| Formula | Symmetry | Case | Theory | Computed bandgap [eV] | measured |
|---|---|---|---|---|---|
| Li2LaYSe4 | P2/m | - | r2SCAN0 | 3.4 | - |
| VCu | Cmmm | on the lattice of VIr | r2SCAN+SOC | 0.0 | - |
| gallium(II) sulfide | R-3m, no. 166 | - | HSE06+D3(BJ) | 2.4 | GaS (3-layer polytype, R-3m): band gap 2.55 eV (film, room-temperature photoluminescence) |
| Ga$_{5}$AlP$_{4}$Sb$_{2}$ | Pmm2, no. 25 | (001)-plane biaxial strain: +0.75% | B1WC | 1.1 | - |